Simulation summary

## B2 VRu (Pm-3m), at 4 GPa
r2SCAN results
volume: 13 Å³/atom
expt.: VRu (Pm-3m) at ambient pressure: volume 13.37 Å³/atom (diffraction)

## C₄H₁₀N₄O₂ (P2₁/c, monoclinic)
r2SCAN+D3(BJ) results
volume: 8 Å³/atom
expt.: volume 8.16 Å³/atom (173 K, diffraction)

## manganese hexafluorozirconate (R3̄, rhombohedral)
PBEsol results
volume: 17 Å³/atom

## HfFeAl5 (P4/mmm)
r2SCAN results
volume: 16 Å³/atom